Simulation summary

Formula  Space group  System  expt.  Functional  Remark  Result
delafossite ScCuO2  R-3m  +1.5% (11-20) biaxial strain  unstrained ScCuO2 (R-3m): volume = 12.75 Å³/atom (diffraction)  HSE  -  cell volume per atom 13 Å^3/atom
BaSrHf2O6  R3  -  -  r²SCAN  without LO-TO splitting  highest optical phonon frequency at Γ 674 1/cm
orthorhombic HfMoB4  Immm  -  -  MACE-MPA-0 (machine-learned potential)  -  E_f -0.7 eV/atom
Sn2TiTe6  C2/m  -  -  rVV10  -  E_f -0.3 eV/atom
orthorhombic ScFeO3  Amm2  -  ScFeO3 (R3c): ordered moment = 3.71 μB (for Fe, 5 K, neutron powder diffraction)  r²SCAN  not the ground state  maximum site-projected spin moment 3.892 Bohr magnetons
rhombohedral Pb2ZrNbO6  R3m  -  -  SevenNet-0 (machine-learned potential)  -  E_f -2.2 eV/atom
rhombohedral La2Cu  R-3m  -  -  HSE  doubtful: it includes the strain energy of another functional's geometry  E_f 0.1 eV/atom
trigonal Ba2Al2Se5  P-3m1  -  -  DFT-LDA  -  E_f -1.3 eV/atom
orthorhombic CsRbLi2Hg2Te4  Cmm2  -  -  rev-vdW-DF2  -  ΔE_mix vs. Cmme CsLiHgTe2 and Cmme RbLiHgTe2 1.826 meV/atom
monoclinic TiNb3S8  C2/m  -  -  r2SCAN+D3(BJ)  without LO-TO splitting  highest optical phonon frequency at Γ 403 1/cm
monoclinic NaIn2GaI4  P2/m  +1.5% strain along [001], no Poisson relaxation  -  GGA-PBEsol  without LO-TO splitting  highest optical phonon frequency at Γ 128 1/cm
cubic ZrCu2Zn  Fm-3m  -  volume = 14.75 Å³/atom (diffraction)  PET-MAD-S 1.6 (machine-learned potential)  -  cell volume per atom 15 Å^3/atom
tetragonal Ti2SnAsTe2  P-4m2  -  -  r²SCAN  -  calculated band gap E_g 0.0 eV
Si3Sn  Pm-3m  -  -  GGA-PBEsol  -  E_f 0.5 eV/atom
TiSi2  P21/m  -  -  r2SCAN-L  -  N(E) within ~0.4 eV of E_F 0.284 states/eV per atom
AuGaSTe  Cc  -  -  BLYP  -  electron band mass 0.50 m_e
monoclinic InAlBP3  Cm  ε_[010] = -1.2%, uniaxial  -  WC  -  cell volume per atom 18 Å^3/atom
monoclinic Sb2Se3S  Cm  -  -  r2SCAN+rVV10  -  electron band mass 0.27 m_e
rhombohedral AuScO2  R-3m  -  -  HSE  -  modulus of rigidity (Hill average) 48.25 GPa; polycrystalline Young's modulus (Hill) 130.6 GPa; highest Γ-point phonon frequency of the simulation cell 677.9 1/cm; Poisson's ratio ν_H in the Hill approximation 0.353; aggregate compressional wave velocity V_P 5.079 km s⁻¹; aggregate shear-wave velocity V_S 2.422 km s⁻¹
Sc3In3BN7  R3m  -  -  GGA-PBEsol  -  cell volume per atom 11 Å^3/atom
monoclinic YNbSe4  C2/c  -  -  HSE  -  calculated lowest direct band-gap energy E_dir 0.683 eV
La3SnO  Pm-3m  +1.6% biaxial strain in the (001) plane  -  SevenNet-0 (machine-learned potential)  without LO-TO splitting  highest optical phonon frequency at Γ 181 1/cm
2H-SiC  P63mc  +1.5% biaxial strain in the (11-20) plane, other dimensions held  -  GGA-PBEsol  -  strain energy 7.432 meV/atom; mean in-plane stress σ_∥ (positive = tensile) 8.253 GPa
cubic KNa2Bi  Fm-3m  -  -  GGA-PBEsol  -  modulus of rigidity (Hill average) 12.14 GPa; polycrystalline Young's modulus (Hill) 29.77 GPa; elastic stiffness constant C11 28.56 GPa; elastic stiffness constant C12 12.94 GPa; elastic stiffness constant C44 16.31 GPa; Poisson's ratio ν_H in the Hill approximation 0.227
hexagonal Ti3Pt2NiGa3  P-62m  -  -  rev-vdW-DF2  -  N(E) within ~0.2 eV of E_F 0.636 states/eV per atom
tetragonal KTl2NbSe4  I-42m  -  -  r²SCAN  -  D_calc 5.594 g/cm³; average distance from each atom to its closest neighbor 2.730 Å; lattice constant a 7.941 Å; unit-cell parameter c 8.066 Å; average nearest-neighbor distance at the 14-coordinate K site 3.770 Å
rhombohedral V2Zn2C  R-3m  -  -  PET-OMat-S (machine-learned potential)  -  lowest optical phonon frequency at Γ (imaginary shown as negative) 79.46 1/cm
Sc4Au6CuPd  I4mm  -  -  vdW-DF3-opt2  -  E_f -0.8 eV/atom
monoclinic NbW2S4Te2  Cm  P = 1.5 GPa  -  r2SCAN+D3(BJ)  -  N(E) within ~0.2 eV of E_F 0.364 states/eV per atom
trigonal Ti2S2SeTe  P3m1  -  -  vdW-DF3-opt2  -  E_f -1.2 eV/atom
beta-AuSe  C2/m  +1% uniaxial strain along [001]  unstrained AuSe (β, C2/m): band gap = 0.7 eV (bulk)  HISS+SOC  doubtful  calculated band gap E_g 0.4 eV
trigonal InAl2PAs2  P3m1  -  -  r²SCAN  -  elastic stiffness constant C33 148.5 GPa; elastic stiffness constant C44 34.80 GPa; Poisson's ratio ν_H in the Hill approximation 0.269; calculated Vickers hardness (empirical relation) 6.063 GPa; aggregate compressional wave velocity V_P 5.588 km s⁻¹; aggregate shear-wave velocity V_S 3.140 km s⁻¹